* HfTiNbN3 (space group Imm2): DFT-PBE density of states within about 0.2 eV of the Fermi energy 0.353 states/eV per atom
* HfZr2Se6 (space group C2/m, no. 12): rev-vdW-DF2 (remark: doubtful: the gap is so narrow that the bands may be crossed or inverted) calculated energy gap 0.1 eV
* ordered Ta0.75Nb0.25Ru (space group I4/mmm, no. 139), +1.2% strain applied along the [001] axis: MACE-MPA-0 (machine-learned potential) ΔE vs. the undeformed cell 2.258 meV atom⁻¹, uniaxial stress (+ tensile, − compressive) 3.761 GPa
* SrAlSiH (space group P3m1, no. 156): rVV10 bulk modulus 52 GPa
* normal spinel magnesium orthostannate (space group Fd-3m, no. 227): DFT-PBE ρ 4.712 g/cm3, mean nearest-neighbour distance 2.024 Å, unit-cell parameter a 8.672 Å, ⟨d⟩ from the Mg site to its 6 NNs 2.104 Å; vs lab value: density = 4.74 g/cm³, a = 8.6 Å (H1_1 (spinel type), diffraction)
* Li2InSi (space group P63/mmc, no. 194), 2 GPa: DFT-PBEsol mean atomic volume 19 Å³ per atom
* HfZr3O8 (space group R-3m): hybrid DFT (HSE06) calculated energy gap 5.1 eV
* VCrB7C (space group Pm, no. 6), +1.5% (001) biaxial strain: DFT-PBEsol maximum first-shell C–neighbour separation r_max 1.804 Å, out-of-plane strain ε_⊥ for the (001) orientation -0.293 %
* EuIn2Al2 (space group Imm2): LAK maximum local spin moment 6.483 Bohr magnetons
* InAlPAs (space group R3m, no. 160), under +2.25% shear between [1-100] and [0001]: HSE06+D3(BJ) calculated smallest direct gap 1.379 eV
* SnSi6C7 (space group R3m), +2.25% shear strain between [0001] and [1-100]: CHGNet 0.3.0 (machine-learned potential) ΔE vs. the undeformed cell 1.150 meV atom⁻¹, τ 1.343 GPa
* luzonite Ga3AlAs4 (space group P-43m), at 6 GPa: rSCAN mean atomic volume 21 Å³ per atom
* TiNbSi4 (space group F222, no. 22), -1.5% strain applied along the [001] axis: DFT-PBEsol mean atomic volume 14 Å³ per atom
* HfMoN2 (space group P-3m1, no. 164): DFT-PBEsol mean atomic volume 11 Å³ per atom
* Cu3Zn3OS5 (space group P3m1, no. 156), 2 GPa: PBE+D3(BJ) unit-cell parameter a 3.674 Å, lattice parameter c 17.14 Å, ρ 4.666 g/cm3, mean nearest-neighbour distance 2.135 Å, shortest S–X distance (X in the first shell) 1.658 Å, maximum first-shell S–neighbour separation r_max 2.353 Å
* TlSbO2 (space group P4mm, no. 99): MACE-MPA-0+D3(BJ) (machine-learned potential) formation enthalpy -1.2 eV/atom
* SnSrTi2O6 (space group P4mm, no. 99): DFT-PBEsol (remark: without LO-TO splitting) top zone-centre optical mode 798 cm^-1
* antiperovskite La3InC: MACE-MPA-0 (machine-learned potential) bulk modulus 51 GPa
* cubic cesium lead iodide: DFT-PBEsol mean atomic volume 49 Å³ per atom; vs lab value: CsPbI3 (Pnma): volume = 44.39 Å³/atom (293 K, diffraction)
* TiTaVSi6 (space group P2), +2% biaxial strain in the (100) plane: DFT (r2SCAN) unit-cell parameter a 4.665 Å, unit-cell edge length b 6.607 Å, lattice parameter c 4.782 Å, ρ 5.848 g/cm3, mean nearest-neighbour distance 2.556 Å, shortest Si–X distance (X in the first shell) 2.528 Å
* ordered Ga0.2Al0.8P (space group R3m, no. 160): GFN1-xTB (tight binding) elastic stiffness constant C44 33.65 GPa, Poisson's ratio ν_H in the Hill approximation 0.265, empirically predicted hardness H_V 5.766 GPa, aggregate compressional wave velocity V_P 6.843 km s⁻¹, polycrystalline transverse sound velocity 3.868 km s⁻¹, θ_D from the mean sound velocity 459.7 K
* Pb4AlRuTa2O12 (space group I4/mmm, no. 139): DFT-PBEsol formation enthalpy -2.0 eV/atom
* Li2AgF3 (space group C2/m, no. 12): PET-MAD-S 1.6 (machine-learned potential) (remark: doubtful: it relaxed to a cell whose proportions differ from the given one's by over 8%) ΔE (vs. P-3m1 phase) 74.24 meV atom⁻¹
* ordered Hg0.5Zn0.5Te (space group P-4m2, no. 115): DFT (LDA) formation enthalpy -0.1 eV/atom